Calculated properties

DFT (r2SCAN) gives orthorhombic PtSrO2 (Pmmm, orthorhombic) a ΔEf of -1.69 eV per atom.
Boltzmann equation in r²SCAN, with Y's mass set to 175 gives tetragonal Fe2YLuLi2H12 (I-42d, tetragonal) (temperature: 300, mass of: Y, mass: 175.0) a r2SCAN BTE 4ph share of heat-carrying phonon scattering at T = 300 K with mass substitution on one element of 11.0 %, a mean free path above which phonons carry half of the heat at 300 K (Boltzmann transport equation, r²SCAN, altered mass for one element) of 36.7 nm, an a-axis lattice thermal conductivity κ_lat at 300 K with mass substitution on one element (r2SCAN, phonon BTE) of 4.56 W/m-K, a b-axis lattice thermal conductivity at 300 K (BTE, r2SCAN) with the atomic mass of one element changed of 4.56 W/m-K and a phonon thermal conductivity in the c direction at 300 K from the BTE with r2SCAN force constants and one element assigned a different mass of 4.44 W/m-K.
Boltzmann equation in r²SCAN predicts that orthorhombic ordered Sn0.25Ge0.75O2 (Immm, orthorhombic) has a fractional contribution of intermode tunnelling to κph at T = 300 K from the phonon Boltzmann equation in r2SCAN of 2.00 %, a max/min LTC anisotropy at 300 K (DFT-r2SCAN + BTE) of 1.88, a lowest directional κL at 300 K (r2SCAN, phonon BTE) of 15.65 W/m-K, an average frequency-normalised phonon linewidth at 300 K (Boltzmann transport, r2SCAN) of 1.10 % and an avg. lattice thermal conductivity (LTC) at 300 K with the r2SCAN meta-GGA of 22.7 W/m-K.
HSE06+D3 predicts that rhombohedral PF3 (phosphorus trifluoride) (R3m, rhombohedral) has a computed Eg^dir of 7.67 eV and a density ρ of 1.95 g/cc.
hybrid DFT (HSE06) predicts that PbF2 (Fm-3m) has a HSE06 hole DOS mass of 14.82 m_e, an n-type DOS effective mass md* at the HSE06 level of 2.15 m_e, a hole Fermi surface complexity factor (HSE06) of 7.6, a smallest eigenvalue of the HSE06 hole effective mass tensor of 3.85 m_e, a largest principal hole effective mass (HSE06) of 3.85 m_e and a min[E_VB1(k) − E_VB2(k)] for the top two valence bands near the VBM (HSE06) of 2.22 eV.
Boltzmann equation in r²SCAN predicts that rhombohedral SnPt3O8 (R-3m, rhombohedral) (temperature: 300) has an avg. lattice thermal conductivity (LTC) at 300 K with the r2SCAN meta-GGA of 56.6 W/m-K, a lowest directional κL at 300 K (r2SCAN, phonon BTE) of 51.49 W/m-K, a max/min LTC anisotropy at 300 K (DFT-r2SCAN + BTE) of 1.15, an average frequency-normalised phonon linewidth at 300 K (Boltzmann transport, r2SCAN) of 0.33 % and a fractional contribution of intermode tunnelling to κph at T = 300 K from the phonon Boltzmann equation in r2SCAN of 0.55 %.
DFT (r2SCAN) predicts that MoTc6Ge (P-6m2) has a density ρ of 10.93 g/cc, an energy above the convex hull of competing phases of 134 meV per atom, a cohesive energy Ec of 5.82 eV per atom and a DOS at EF of 0.77 per eV per atom.
DFT (r2SCAN) predicts that the (0001) surface of ScAsS (P3m1) has an E_surf of 0.06 J/m^2.
DFT (r2SCAN) predicts that hexagonal MoFeN2 (P6_3/mmc, hexagonal) has a magnetization M of 0.00 μB per atom.
DFT (r2SCAN) predicts that cubic ZnBe4Ni (F-43m, cubic) has a ΔEf of -0.23 eV per atom.
Experiment gives PdMg (Pm-3m) a volume of 15.19 Å³/atom (diffraction). r²SCAN+rVV10 gives CsCl-type PdMg (spin-unpolarized) a volume per atom of 15.5 Å^3/atom.
Meep, on r²SCAN gives tetragonal WTaN (P4/nmm, tetragonal) an extinction ratio of the wire grid at 365 nm of 31.2 dB and a wire-grid transmittance T at λ = 365 nm of 65 %.